Within GGA-PBE, a sheet of TiSnS4 (remark: without LO-TO splitting) is found to have an ω_max(Γ) of 358 cm^-1.
Within PET-MAD-S 1.6 (machine-learned potential), YScN2 (space group P4/mmm) (+1.6% uniaxial strain parallel to [110]) (remark: without LO-TO splitting) is found to have an ω_max(Γ) of 518 cm^-1.
A 2D sheet of WMoSe4 (uniaxial strain εyy = +0.75%, y in-plane and ⊥ shortest lattice vector) was studied in GFN1-xTB (tight binding) (remark: without LO-TO splitting), where its ω_max(Γ) equals 307 cm^-1.
Within GGA-PBEsol, CuAu-ordered Ga2SbAs (+2.25% biaxial strain parallel to (100)) (remark: without LO-TO splitting) is found to have an ω_max(Γ) of 237 cm^-1.
Within GGA-PBEsol, Ga2PAs (space group P3m1) (pressurized to 3 GPa) (remark: without LO-TO splitting) is found to have an ω_max(Γ) of 366 cm^-1.
Within CHGNet 0.3.0 (machine-learned potential), δ-WN (space group P-6m2) (remark: without LO-TO splitting) is found to have an ω_max(Γ) of 293 cm^-1.
A 2D sheet of HfSe2 was studied in r²SCAN (remark: without LO-TO splitting), where its ω_max(Γ) equals 230 cm^-1.
HfCoIr2Si4 (space group Pm) was studied in PET-OMat-S (machine-learned potential) (remark: without LO-TO splitting), where its ω_max(Γ) equals 435 cm^-1.
Within r²SCAN, beta-BaCu2S2 (+2% uniaxial strain parallel to [100]) (remark: without LO-TO splitting) is found to have an ω_max(Γ) of 293 cm^-1.
Zr3Si3N8 (space group R-3m) was studied in PET-OMat-S+D3(BJ) (machine-learned potential) (remark: without LO-TO splitting), where its ω_max(Γ) equals 877 cm^-1.
Within MACE-MPA-0 (machine-learned potential), Li2SrTa2Te7 (space group I4/mmm) (remark: without LO-TO splitting) is found to have an ω_max(Γ) of 280 cm^-1.
A 2D sheet of ZrSnSe4 (isotropic in-plane strain of -1.2%) was studied in GGA-PBEsol (remark: without LO-TO splitting), where its ω_max(Γ) equals 247 cm^-1.
RuCoPd2Si8 (space group P4mm) was studied in MACE-MPA-0 (machine-learned potential) (remark: without LO-TO splitting), where its ω_max(Γ) equals 350 cm^-1.
Within DFT-LDA, Zr2CN (space group P4/mmm) (remark: without LO-TO splitting) is found to have an ω_max(Γ) of 530 cm^-1.
MgCdPI (space group P3m1) (+1% biaxial strain parallel to (0001)) was studied in PBE+D3(BJ) (remark: without LO-TO splitting), where its ω_max(Γ) equals 398 cm^-1.
InGaS2 (space group P-6m2) was studied in MACE-MPA-0+D3(BJ) (machine-learned potential) (remark: without LO-TO splitting), where its ω_max(Γ) equals 329 cm^-1.
Sr2ZrHfO6 (space group I4/m) was studied in MACE-MPA-0 (machine-learned potential) (remark: without LO-TO splitting), where its ω_max(Γ) equals 775 cm^-1.
Within DFT-LDA, rutile TiO2 (space group P42/mnm) (+1.5% biaxial strain in the (100) plane) (remark: without LO-TO splitting) is found to have an ω_max(Γ) of 811 cm^-1. Experiment gives unstrained TiO2 (rutile, P42/mnm) a highest zone-centre phonon of 826 cm⁻¹ (Raman).
KCaLuH6 (space group P-6m2) was studied in GGA-PBEsol (remark: without LO-TO splitting), where its ω_max(Γ) equals 1413 cm^-1.
Within PET-OMAD-S (machine-learned potential), ZnHgTe2 (space group R3m) (+1% biaxial strain parallel to (0001)) (remark: without LO-TO splitting) is found to have an ω_max(Γ) of 173 cm^-1.
Within GGA-PBE, YScInN3 (space group P3m1) (remark: without LO-TO splitting) is found to have an ω_max(Γ) of 573 cm^-1.
Within GGA-PBE, CsSnF3 (space group Pm-3m) (remark: doubtful; without LO-TO splitting) is found to have an ω_max(Γ) of 177 cm^-1.
Within r²SCAN, HgIn (space group R-3m) (+2.4% biaxial strain parallel to (0001)) (remark: doubtful: the k-mesh, or the interpolation on it, may be too coarse; without LO-TO splitting) is found to have an ω_max(Γ) of 119 cm^-1.
TlScTi2S6 (space group Pmm2) was studied in GGA-PBE (remark: without LO-TO splitting), where its ω_max(Γ) equals 423 cm^-1.